{"formula": "W2TiAl", "sg": "P42/mmc", "xc": "HSE", "density of states within about 0.2 eV of the Fermi level [states/eV per atom]": 0.722}
{"formula": "NbVIr2", "sg": "P4/mmm", "xc": "PET-OMat-S (machine-learned potential)", "energy of formation [eV per atom]": -0.52}
{"formula": "PbTiF6", "sg": "Fm-3m", "case": "-1.5% uniaxial strain parallel to [001]", "xc": "r²SCAN", "static permittivity": 12.1}
{"formula": "BaMgAg2", "sg": "R-3m", "xc": "r²SCAN+rVV10+SOC", "density of states within about 0.2 eV of the Fermi level [states/eV per atom]": 0.517, "mean Fermi velocity [10⁵ m/s]": 6.163}
{"formula": "SrZn2Ag3", "sg": "P6/mmm", "xc": "GGA-PBEsol", "bulk modulus [GPa]": 75}
{"formula": "Be2Mg2SeTe3", "sg": "R3m", "xc": "optB86b-vdW", "volume [Å³ per atom]": 26.2}
{"formula": "Sc8Si5C", "sg": "I-4", "xc": "r²SCAN", "density of states within about 0.4 eV of the Fermi level [states/eV per atom]": 0.416}
{"formula": "ZrRuNiAl", "sg": "F-43m", "xc": "HSE", "volume [Å³ per atom]": 14.7}
{"formula": "SrCO3 (strontium carbonate)", "sg": "R3m", "case": "-0.75% uniaxial strain parallel to [0001]", "xc": "GGA-PBEsol", "remark": "without LO-TO splitting", "top optical phonon [cm⁻¹]": 1428, "experiment": "unstrained SrCO3 (Pnma): highest zone-centre phonon = 1546 cm⁻¹ (298 K, Raman spectroscopy)"}
{"formula": "Si", "sg": "Ia-3", "case": "at 2 GPa", "xc": "r²SCAN", "lattice constant a [Å]": 6.599, "density [g/cm³]": 2.597, "mean distance to the nearest neighbour [Å]": 2.310, "shortest distance from Si to its first shell of neighbours [Å]": 2.310, "longest distance from Si to its first shell of neighbours [Å]": 2.376, "change in volume [%]": -2.037, "experiment": "Si (Si (III), bcc, Ia-3): a = 6.62 Å (metastable at atmospheric pressure, recovered after decompression); Si (Si-III (gamma), cubic, Ia-3): density = 2.559 g/cm³ (metastable, after pressure release)"}
{"formula": "Li2MgGa", "sg": "Fm-3m", "xc": "r²SCAN", "density of states within about 0.2 eV of the Fermi level [states/eV per atom]": 0.282, "mean Fermi velocity [10⁵ m/s]": 10.01, "Drude plasma energy (mean over directions) [eV]": 6.784, "resistivity times mean free path, ρλ (mean over directions) [10⁻¹⁶ Ω m²]": 10.85}
{"formula": "InSbS3", "sg": "Cmc21", "xc": "r²SCAN+D3(BJ)", "lowest optical phonon at the zone centre (negative if imaginary) [cm⁻¹]": 30.15}